crystal  space group  case  theory  result  experiment
wurtzite LiCl  -  -1.6% biaxial strain in the (0001) plane  PBEsol  lowest zone-centre optic mode frequency (negative when imaginary) 69.05 cm^-1; mean electronic dielectric constant ε∞ 2.556  unstrained LiCl (NaCl type, Fm-3m): electronic permittivity = 2.7 (infrared reflectivity oscillator fit)
HfZr3Si4O4  I4mm  -  PBE  N(E) within ~0.4 eV of EF 0.125 states/eV per atom  -
2H-TaS2  P6_3/mmc  -  r2SCAN+D3(BJ)  computed bandgap energy 0.00 eV  -
orthorhombic Au2BrI  Amm2  -2% biaxial strain in the (010) plane  PBE+D3  total density of states (TDOS) at EF 0.083 states/eV per atom  -
rhombohedral MgGeN2  R-3m  -  PBE  elastic Debye temperature θD 803.2 K  -
orthorhombic LaZrGa2Pb2  Amm2  -  PET-OMat-S (machine-learned potential)  shear modulus (VRH average) 29.66 GPa; aggregate Young's modulus Y (VRH) 74.98 GPa  -
Ti3P2S3  P-62m  -  PW91  N(E) within ~0.2 eV of EF 0.286 states/eV per atom  -
Ba2BiTaO6  R-3  -  WC  computed bandgap energy 2.55 eV  Ba2BiTaO6 (R-3): band gap = 3.2 eV (film, 40 nm, optical absorption)